Computed values

revPBE gives LiTaO3 [C2/c] a formation energy of -2.5 eV/atom. Measurements on LiTaO3 (rhombohedral, R3c) find a formation enthalpy of -1416 kJ/mol (powder, 298 K, oxide melt solution calorimetry with thermochemical cycle).
GGA-PBEsol predicts that tetragonal Fe3Pt [P-4m2] has a formation energy of 0.0 eV/atom.
PET-MAD-S 1.6 (machine-learned potential) gives tetragonal Cu6TaNbTe8 [P-42m] a formation energy of -0.3 eV/atom.
PET-OMat-S (machine-learned potential) predicts that hexagonal Y2Mn2N3Cl3 [P-6m2] has a formation energy of -1.0 eV/atom.
MACE-MPA-0 (machine-learned potential) gives rhombohedral MgCdScGa3O8 [R3m] a formation energy of -2.3 eV/atom.
GGA-PBEsol gives Cd2Ta2O7 [Fd-3m] a formation energy of -2.3 eV/atom.
LAK gives Sr2FeNbO6 [P4/mmm] (remark: doubtful: it includes the strain energy of another functional's geometry) a formation energy of -2.8 eV/atom.
revPBE predicts that cubic Cs2TlMnF6 [Fm-3m] (remark: doubtful: it includes the strain energy of another functional's geometry) has a formation energy of -2.4 eV/atom.
SCAN predicts that cubic CsSnI3 [Pm-3m] has a formation energy of -1.2 eV/atom.
PBE+U gives spiroffite (Mn2Te3O8) a formation energy of -1.7 eV/atom.
rev-vdW-DF2 predicts that trigonal GeSn3S3Se5 [P3m1] has a formation energy of -0.3 eV/atom.
GGA-PBEsol gives cubic Ba3SiO [Pm-3m] a formation energy of -1.2 eV/atom.
GGA-PBE gives orthorhombic Ga3As2Sb [Imm2] a formation energy of -0.3 eV/atom.
GGA-PBEsol predicts that tetragonal SrCaHfTaO6 [I-4] has a formation energy of -3.2 eV/atom.
r²SCAN predicts that tetragonal LaScP [I4/mmm] (remark: doubtful: it includes the strain energy of another functional's geometry) has a formation energy of -1.2 eV/atom.
GGA-PBE gives PtTaRu2 [Fm-3m] a formation energy of -0.1 eV/atom.
GGA-PBEsol gives orthorhombic InCuOTe [Pmm2] a formation energy of -0.4 eV/atom.
r²SCAN gives monoclinic Hf3W3C5 [Cm] a formation energy of -0.6 eV/atom.
rev-vdW-DF2 gives B2NP [P-6m2] a formation energy of 0.1 eV/atom.
optB86b-vdW gives rhombohedral La2Au4AgIn [R-3m] (remark: doubtful: it includes the strain energy of another functional's geometry) a formation energy of -0.6 eV/atom.
MACE-MPA-0+D3(BJ) (machine-learned potential) predicts that monoclinic Ga5AlAs6 [Cm] has a formation energy of -0.3 eV/atom.
GGA-PBEsol gives tetragonal SnO2 [I4/mmm] a formation energy of -1.3 eV/atom. In experiments on SnO2 (tetragonal, P42/mnm), the formation enthalpy is -580.7 kJ/mol (298 K).
optB86b-vdW gives rhombohedral Zr3Mo3Bi2 [R32] (remark: doubtful: it includes the strain energy of another functional's geometry) a formation energy of 0.0 eV/atom.
r²SCAN predicts that monoclinic LaTi2SbO6 [Cm] (remark: doubtful: it includes the strain energy of another functional's geometry) has a formation energy of -2.9 eV/atom.
PET-OMat-S (machine-learned potential) predicts that rhombohedral Mg5SSe4 [R3m] has a formation energy of -1.3 eV/atom.
r²SCAN+rVV10 gives α-cristobalite SiO2 (remark: doubtful: it includes the strain energy of another functional's geometry) a formation energy of -3.1 eV/atom. In experiments on SiO2 (P41212), the formation enthalpy is -908.3 kJ/mol (298 K).
SevenNet-l3i5 (machine-learned potential) predicts that rhombohedral CoPdGe2Si2 [R-3m] has a formation energy of -0.3 eV/atom.
GGA-PBE gives rhombohedral GeBi2Te4 [R-3m] a formation energy of 0.0 eV/atom. When GeBi2Te4 (R-3m) is measured, the formation enthalpy is -149.8 kJ/mol (298 K, EMF).
GGA-PBE predicts that TiSn4S9Se [P3m1] (remark: doubtful: it includes the strain energy of another functional's geometry) has a formation energy of -0.5 eV/atom.
LDA gives TiNb2CN2 [I4mm] (remark: doubtful: it includes the strain energy of another functional's geometry) a formation energy of -1.4 eV/atom.
r²SCAN gives rhombohedral Sn2Zn3O5 [R3m] (remark: doubtful: it includes the strain energy of another functional's geometry) a formation energy of -1.3 eV/atom.
SevenNet-0 (machine-learned potential) predicts that Mo3CrN4 [P2/m] has a formation energy of -0.5 eV/atom.